{"formula": "La2Ni2Zn", "sg": "Immm", "xc": "GGA-PBEsol", "volume per atom [Å3/atom]": 19.5}
{"formula": "Ba₂Ir₂Zn", "sg": "Immm, #71", "xc": "r²SCAN+D3(BJ)-ATM", "volume per atom [Å3/atom]": 24.7}
{"formula": "TiTa₂N", "sg": "P4/nmm, #129", "xc": "r2SCAN meta-GGA", "volume per atom [Å3/atom]": 14.1}
{"formula": "ordered Mg₀.₅Zn₀.₅Te", "sg": "P4̄m2, #115", "xc": "DFT-LDA", "volume per atom [Å3/atom]": 29.6}
{"formula": "In", "sg": "Cmcm", "xc": "GGA-PBEsol", "volume per atom [Å3/atom]": 25.8, "expt.": "In (I4/mmm): volume 26.02 Å³/atom (diffraction)"}
{"formula": "YAlN2", "sg": "C2/m", "xc": "DFT-LDA", "volume per atom [Å3/atom]": 13.4}
{"formula": "Ge₅C", "sg": "I4̄m2, #119", "xc": "GGA-PBEsol", "volume per atom [Å3/atom]": 18.8}
{"formula": "WMoS4", "sg": "P-6m2", "xc": "r²SCAN+D3(BJ)", "volume per atom [Å3/atom]": 17.9}
{"formula": "WTaSi₂", "sg": "P6̄m2, #187", "xc": "SCAN", "volume per atom [Å3/atom]": 15.1}
{"formula": "Ti2ZrS3Se3", "sg": "P3m1", "case": "at 2 GPa", "xc": "optPBE-vdW", "volume per atom [Å3/atom]": 21.3}
{"formula": "ZnTiN₂", "sg": "I4̄2d, #122", "case": "(001) biaxial strain, ε = +3%", "xc": "GGA-PBEsol", "volume per atom [Å3/atom]": 12.0}
{"formula": "HgAu₂ZnGa", "sg": "P3m1, #156", "xc": "BEEF-vdW", "volume per atom [Å3/atom]": 21.8}
{"formula": "wurtzite ZnO", "sg": "P6₃mc, #186", "case": "(101̄0) biaxial strain, ε = +1.2%", "xc": "GGA-PBEsol", "volume per atom [Å3/atom]": 11.9, "expt.": "unstrained ZnO (P63mc): volume 11.80 Å³/atom (diffraction)"}
{"formula": "ordered MgSi₀.₅Ge₀.₅O₃", "sg": "C2/m, #12", "xc": "revPBE0", "volume per atom [Å3/atom]": 8.7}
{"formula": "Cs₂Rb₂AuIBr₂", "sg": "Cmmm, #65", "xc": "r²SCAN+D3(BJ)", "volume per atom [Å3/atom]": 46.5}
{"formula": "ScInS2", "sg": "R-3m", "xc": "MACE-MPA-0 (machine-learned potential)", "volume per atom [Å3/atom]": 23.0}